Simulation summary

compound & symmetry & system & method & remark & ω_max(Γ) [cm⁻¹] & experimental value \\
\hline
Cu₃TaTi₂ & P3m1, #156 & - & EAM (force field) & without LO-TO splitting & 269 & - \\
ordered Cd₀.₅Zn₀.₅O & P4̄m2, #115 & +2.4% biaxial (001) strain at constant perpendicular cell length & DFT (LDA) & without LO-TO splitting & 488 & - \\
AgCu₂Co & P2/m, #10 & - & EAM (force field) & without LO-TO splitting & 255 & - \\
rock-salt ZrC & - & - & r2SCAN+rVV10 & without LO-TO splitting & 411 & zone-centre TO phonon = 13 THz (zone-centre optical mode, TO and LO not distinguished) \\
WCu₂S₄ & - & two-dimensional structure, in-plane uniaxial ε = +4%, ⊥ shortest lattice translation, other dimensions kept constant & PET-OMat-S (machine-learned potential) & without LO-TO splitting & 441 & - \\
cubic perovskite TiBaO₃ & - & +2% biaxial (001) strain at constant perpendicular cell length & DFT-PBE & without LO-TO splitting & 438 & unstrained TiBaO3 (P4mm): highest zone-centre phonon = 519 cm⁻¹ (polycrystal, Raman) \\
BiAgPI & R3m, #160 & - & PBE+D3(BJ) & without LO-TO splitting & 249 & - \\
cubic antiperovskite SnCa₃O & - & +4.5% shear deformation between [001] and [110] & DFT (r2SCAN) & without LO-TO splitting & 308 & - \\